Computed values

| Compound | Space group | Case | lab value | Method | Remark | Result |
|---|---|---|---|---|---|---|
| In₂MgS₂Te₂ | C2 | - | - | DFT-LDA | doubtful | harmonic mean of the directional hole effective masses 0.272 m_0 |
| Ti₃ZrC₄ | Pmmm | - | - | OFR2 | - | DOS near E_F (about ±0.2 eV) 0.145 states/eV per atom |
| V₃NbTa₂ | R3̄m | - | - | r²SCAN-L | - | atomic volume 16 A^3/atom |
| α-molybdenum(IV) telluride | - | - | volume 24.96 Å³/atom (diffraction) | rVV10 | - | atomic volume 27 A^3/atom |
| ZnW₂Ti₃ | Cmmm | - | - | DFT (PBEsol) | without LO-TO splitting | maximum zone-center phonon frequency (no LO-TO splitting) 273 cm⁻¹ |
| C15 CuBe₂ | - | - | - | r2SCAN meta-GGA | - | atomic volume 9 A^3/atom |
| Mo₄WNb | Cmmm | - | - | DFT (PBEsol) | - | K_0 271 GPa |
| rhombohedral barium metatitanate | - | +3% biaxial strain in the (10-10) plane | unstrained BaTiO3 (tetragonal, P4mm): smallest direct gap 3.13 eV (single crystal, 298 K, from k^2 extrapolation, optical absorption edge) | HSE06 hybrid DFT | - | calculated min. direct gap 4.580 eV |
| AlY₂N₃ | Immm | - | - | PBE0+SOC | - | highest zone-center phonon frequency of the computed cell 651.8 cm⁻¹ |
| HgMgS₂ | R3̄m | - | - | RS-DDH | - | calculated min. direct gap 3.430 eV |
| Zn₂Cd₂S₃Te | R3m | - | - | r2SCAN meta-GGA | - | unit-cell parameter a 4.075 Å; cell length c 40.85 Å; theoretical density 4.912 g/cm3; average nearest-neighbour interatomic distance 2.441 Å; shortest S–X distance (X in the first shell) 2.321 Å; maximum distance from S to its first-shell neighbors 2.529 Å |
| Ca₂LiPSe | P4/mmm | - | - | DFT (PBEsol) | - | atomic volume 25 A^3/atom |